Computed values

PBEsol predicts that GaPtLa₂ (Amm2) (remark: without LO-TO splitting) has a highest zone-center phonon frequency of 164 cm-1.

r2SCAN+rVV10 predicts that AgCoTe₄ (P2/m) has a volume of 25 Å³/atom.

LDA predicts that CuTa₅ (P4/mmm) has a density of states within about 0.2 eV of the Fermi level of 0.969 states/eV per atom.

MS-B86bl predicts that CuMnIr₂Mg₈ (P422) (remark: not the ground state) has a net magnetic moment of 0.4 μB/atom.

LDA predicts that ZnAu₂AgBa (I-4m2) has a volume of 22 Å³/atom.

MACE-MPA-0 (machine-learned potential) predicts that LuAcK₂Se₄ (P2/m) (remark: without LO-TO splitting) has a highest zone-center phonon frequency of 156 cm-1.

PET-OMat-S (machine-learned potential) gives half-Heusler TiIrAs (F-43m) (remark: without LO-TO splitting) a highest zone-center phonon frequency of 237 cm-1.

PET-OMat-S (machine-learned potential) gives ordered Ge₃Mo₀.₅W₀.₅Co₂ (I4/mmm) (remark: without LO-TO splitting) a highest zone-center phonon frequency of 219 cm-1.

r2SCAN gives YVO4 (I41/amd) a volume of 13 Å³/atom. In the lab, it shows a volume of 13.28 Å³/atom (diffraction).

PET-MAD-S 1.6 (machine-learned potential) gives ordered AuIn₀.₅Al₀.₅Se₂ (I-4) a volume of 26 Å³/atom.

LAK predicts that CrVMoWC₂ (P4mm) has a formation energy of 0.0 eV/atom.

PBEsol gives CsNbS3 (Amm2) a hole mass (harmonic mean over directions) of 0.815 m_e, a shear modulus (Hill average) of 8.71 GPa, a Young's modulus (Hill average) of 22.49 GPa, a Poisson's ratio (Hill average) of 0.291 and a longitudinal speed of sound in a polycrystal of 2.765 km/s.

PBEsol predicts that ordered Mg₀.₄Cd₀.₆Se₀.₆S₀.₄ (Cm) has a density of 4.416 g/cm³, a mean distance to the nearest neighbour of 2.516 Å, a lattice constant a of 13.89 Å, a lattice constant b of 4.191 Å, a lattice constant c of 10.22 Å and a β of the conventional cell of 119.8 °.

MACE-MPA-0 (machine-learned potential) predicts that Al₃Rh₂Mn (P4/mmm) (+3% biaxial strain in the (110) plane) has a lowest optical phonon at the zone centre (negative if imaginary) of 80.59 cm⁻¹.

r2SCAN gives Bi₅SbWO₁₂ (P1) a formation energy of -1.5 eV/atom.

PBEsol gives AlGaCuTi (Pmmm) (on the lattice of HfCuGaAl) (remark: without LO-TO splitting) a highest zone-center phonon frequency of 310 cm-1.

vdW-DF-cx predicts that ZrP₂O₆F₂ (P-3m1) has a volume of 13 Å³/atom.

r2SCAN predicts that YCaGe₂ (Amm2) (on the lattice of CaYSi2) has a density of states within about 0.2 eV of the Fermi level of 0.502 states/eV per atom, a mean Fermi velocity of 3.910 10⁵ m/s, a Drude plasma energy (mean over directions) of 3.394 eV and a resistivity times mean free path, ρλ (mean over directions) of 19.95 10⁻¹⁶ Ω m².

r2SCAN gives ordered Mg₀.₄Zn₀.₂Cd₀.₄S₀.₄Te₀.₆ (Cm) a static dielectric constant of 9.

r2SCAN-L predicts that ordered GeS₀.₂Se₀.₂Te₀.₆ (Cm) (+2% biaxial strain in the (001) plane) has an energy relative to the unstrained cell of 5.948 meV/atom and a mean in-plane stress, positive in tension of 1.013 GPa.

r2SCAN+D3(BJ) gives KClF₆ (R-3) (+2.25% uniaxial strain along [11-20], other dimensions held) (remark: without LO-TO splitting) a highest zone-center phonon frequency of 573 cm-1.

SevenNet-l3i5+D3(BJ) (machine-learned potential) gives ordered BeBr₁.₅Cl₀.₅ (P1) a volume of 25 Å³/atom.

PBEsol predicts that BaFe2Sb2 (I4/mmm) (remark: not the ground state; without LO-TO splitting) has a highest zone-center phonon frequency of 230 cm-1.

LDA gives ordered Cd₀.₆Zn₀.₄Se₀.₆S₀.₂Te₀.₂ (Cm) (+2% uniaxial strain along [010]) a computed smallest direct gap of 0.263 eV.